First-principles data

| Compound | Symmetry | System | Method | Volume [Å³/atom] | experiment |
|---|---|---|---|---|---|
| WTiIr2O8 | Cmm2 | - | PBEsol | 10.8 | - |
| Hf3O2Ti | C2/m | - | PBEsol | 14.2 | - |
| B20 RhGe | P213 | - | r2SCAN | 14.8 | RhGe (Pnma): volume 15.01 Å³/atom (diffraction) |
| silicon monosulfide (SiS) | Cmc21 | uniaxially strained by +0.75% along [100] | r²SCAN+D3(BJ) | 22.2 | - |
| Hf5Bi4 | I4/m | - | PBEsol | 25.1 | - |
| As2MnSr | I4/mmm | at p = 1.5 GPa | PBEsol | 20.9 | - |
| CoTi2 | I4/mmm | uniaxially strained by -1.2% along [110] | HSE03 | 14.7 | unstrained CoTi2 (Fd-3m): volume 12.70 Å³/atom (diffraction) |
| Zn2Sn2As3P | C2 | - | N12 | 24.3 | - |
| Zr2Pt2GaBi | I-42d | - | PBEsol | 20.9 | - |
| Sc4Fe | I4/m | - | r2SCAN | 21.0 | - |
| PbTe4Zn3 | P-43m | - | PBEsol | 32.1 | - |
| Au2CuGa | P4/mmm | - | HSE06 | 15.6 | - |
| IrNb3 | Pm-3n | uniaxially strained by +0.5% along [111] | r2SCAN | 17.1 | unstrained IrNb3 (Pm-3n): volume 16.92 Å³/atom (diffraction) |
| AlGaLaZn2 | Imm2 | at p = 2 GPa | PET-OMat-S (machine-learned potential) | 19.5 | - |
| 9R copper | - | - | PET-OMat-S (machine-learned potential) | 11.8 | Cu (Fm-3m): volume 11.60 Å³/atom (diffraction) |
| V8Au | I4/mmm | +1% uniaxial strain along [001] | r2SCAN | 13.7 | - |
| O2Sb2Te | I4/mmm | - | HSE06 | 18.4 | - |
| CdHgZn2Se4 | Pm | - | r2SCAN | 25.7 | - |
| C26H8Br2F14N2O4 | P-1 | at p = 1 GPa | LDA | 10.0 | C26H8Br2F14N2O4 (P-1) at ambient pressure: volume 11.57 Å³/atom (100 K, diffraction) |
| Cu3TaSe4 | I-42m | - | PET-OMat-S (machine-learned potential) | 22.3 | - |
| YAu4In | Cmmm | - | PET-OMat-S (machine-learned potential) | 21.4 | - |
| Ag8Fe | I4/mmm | - | PBEsol | 16.2 | - |
| Ca2MgS3 | P-3m1 | - | WC | 20.8 | - |
| SiSn | P-3m1 | uniaxially strained by +1% along [11-20] | PBEsol | 27.0 | - |
| PdCu4 | P42/m | +2.4% biaxial strain in the (001) plane | PBEsol | 12.2 | unstrained PdCu4 (P42/m): volume 12.44 Å³/atom (diffraction) |
| Ag2CdSnSTe3 | Cc | - | PET-OMAD-S (machine-learned potential) | 30.3 | - |
| α-PdTi | - | - | CHGNet 0.3.0 (machine-learned potential) | 15.6 | PdTi (Pm-3m): volume 16.08 Å³/atom (diffraction) |
| NiRh6V5 | Immm | uniaxially strained by -3% along [100] | HSE06 | 12.9 | - |
| F6MoNaTl2 | Fm-3m | - | MACE-MPA-0 (machine-learned potential) | 17.6 | volume 16.17 Å³/atom (diffraction) |
| Cs2IrO6Rb | Fm-3m | - | SOGGA11-X | 19.2 | - |
| MoP2 | Cmc21 | +0.8% biaxial strain in the (001) plane | SG4 | 14.4 | - |
| inverse perovskite Ca3OSn | - | at p = 2 GPa | HSE06 | 21.9 | Ca3OSn (Pm-3m) at ambient pressure: volume 22.59 Å³/atom (diffraction) |